Simulation summary

DFT-LDA gives the (101) surface of Hg2SiS4 (I-42m) (5.0 Å film) (remark: doubtful: it includes the strain energy of another functional's geometry) a γ_surf of 0.26 J m⁻².

GGA-PBEsol gives ordered Zr₀.₅Ti₀.₅Mn₂(101̄0) (P3̄m1, trigonal) (8.3 Å thick) a distance between the top and bottom atomic planes of the slab of 7.134 angstrom.

SevenNet-l3i5 (machine-learned potential) gives GaAl₃Cu₈Y₂ (P4̄m2, tetragonal) a bulk modulus B of 111 GPa.

rVV10 gives iodine on the sulfur site (I_S) (site 6 of 6) in ReMo₃S₆Te₂ (P1, triclinic) (on 1 of 12 sublattice sites) an energy of substitution of 1.30 eV.

EV93 gives PdLaGeN (P4/nmm, tetragonal) an electronic DOS in a window of about ±0.2 eV centered on the Fermi energy of 0.418 states/eV per atom.

In experiments on NpNa3O4 (Fmmm), a = 6.673 Å (295 K, powder XRD, on the paper's own axes). GGA-PBEsol predicts that NpNa₃O₄ (Fmmm, orthorhombic) has a unit-cell parameter a of 6.607 angstrom, a b of 9.626 angstrom and a c of 13.20 angstrom.

GGA-PBEsol predicts that Ga₂In₂PdSr (Cmc2₁, orthorhombic) has a mean atomic volume of 21.8 Å3/atom.

MS-B86bl predicts that RhIn5 (Pmma) has an electronic DOS in a window of about ±0.4 eV centered on the Fermi energy of 0.353 states/eV per atom.

DFT-LDA predicts that Cs2IBr3F2 (I4mm) has a hole effective mass m_h* harmonically averaged over directions of 1.573 m_e and an excess enthalpy over a mechanical mixture of P4/mmm CsI₂F and P4/mmm CsBr₂F of -15.16 meV/atom.

WC predicts that scandium on the titanium site (Sc_Ti) in Au₂Ti (I4/mmm, tetragonal) (on 1 of 9 sublattice sites) has an electronic DOS in a window of about ±0.4 eV centered on the Fermi energy of 0.634 states/eV per atom, a DOS spin polarization near E_F of 23.49 %, a total magnetic moment per cell of 2.752 Bohr magnetons and a maximum local spin moment of 0.272 Bohr magnetons.

HSE predicts that neutral antisite hafnium on the titanium sublattice (Hf_Ti) in Ti₂NbHfO₈ (Immm, orthorhombic) (36-atom supercell, referenced to the pure elements) (remark: doubtful: it includes the strain energy of another functional's geometry) has an E_form of -1.19 eV.

GGA-PBEsol gives MnYC₂ (P6₃/mmc, hexagonal) a bulk modulus B of 163 GPa.

HSE gives magnesium on the titanium site (Mg_Ti) in SnTi₃ (Pm3̄m, cubic) (on 1 of 24 sublattice sites) an energy of substitution of 0.39 eV.

GGA-PBEsol gives arsenic on the germanium site (As_Ge) in Co₃Ti₂Ge (P6₃/mmc, hexagonal) (on 1 of 6 sublattice sites) an energy of substitution of -0.31 eV.

GGA-PBEsol predicts that Fe substituting for Cr in Ta3Mo4Cr (P4/mmm) (1 in 4) has an energy of substitution of 0.37 eV.

HSEsol predicts that a neutral Yb vacancy in YbMgGe (Pnma) (24-atom cell) has an electronic DOS in a window of about ±0.4 eV centered on the Fermi energy of 0.403 states/eV per atom.

PBEsol+DMFT gives rhenium on the manganese site (Re_Mn) in Mn₃CrHf₂ (R3̄m, rhombohedral) (on 1 of 12 sublattice sites) a largest paramagnetic-state d-shell local moment at long times of 1.205 Bohr magnetons and a largest unscreened (instantaneous) d-shell local moment of 2.405 Bohr magnetons.

PET-MAD-S 1.6 (machine-learned potential) predicts that mercury on the aluminum site (Hg_Al) in AlIr₇ (Fm3̄m, cubic) (on 1 of 4 sublattice sites) has an energy of substitution of 3.31 eV.

DFT-LDA gives Zn₂MgSr(112̄0) (R3̄m, rhombohedral) (4.6 Å thick) a work function Φ of 2.60 eV.

SevenNet-l3i5 (machine-learned potential) gives oxygen on the sulfur site (O_S) in SnZnAg₂S₄ (I4̄2m, tetragonal) (on 1 of 16 sublattice sites) an energy of substitution of -0.72 eV.

HSE gives AuZr(001) (P4/nmm, tetragonal) (12.6 Å thick) a computed bandgap energy of 0.00 eV.

PET-OMat-S (machine-learned potential) predicts that Ni₃Ru₄ (C2/m, monoclinic) has a bulk modulus B of 247 GPa.

r²SCAN gives GaHg₂CuTe₃S (Cm, monoclinic) (remark: doubtful: the gap is so narrow that the bands may be crossed or inverted) a computed bandgap energy of 0.07 eV.

r²SCAN gives a neutral Ca-on-Sr antisite in SrCaPt (F-43m) (48-atom cell, from the pure elements) an E_form of -0.20 eV.